{"formula": "ordered Hg0.25Zn0.75S", "sg": "Amm2, #38", "xc": "PET-OMAD-S (machine-learned potential)", "volume [Å³/atom]": 20.6}
{"formula": "Zr2CuP", "sg": "Amm2, #38", "xc": "DFT-PBEsol", "volume [Å³/atom]": 16.6}
{"formula": "Sr2Ag", "sg": "I4/mcm, #140", "xc": "hybrid DFT (HSE06)", "ΔHf [eV per atom]": -0.16}
{"formula": "CuO", "sg": "P42/mmc", "xc": "DFT (r2SCAN)", "C13 [GPa]": 138.0, "C33 [GPa]": 382.2, "C44 [GPa]": 8.20, "Voigt-Reuss-Hill Poisson ratio ν_VRH": 0.434, "observed": "CuO (C2/c): Poisson's ratio = 0.31 (polycrystal, measured elastic data extrapolated to full density)"}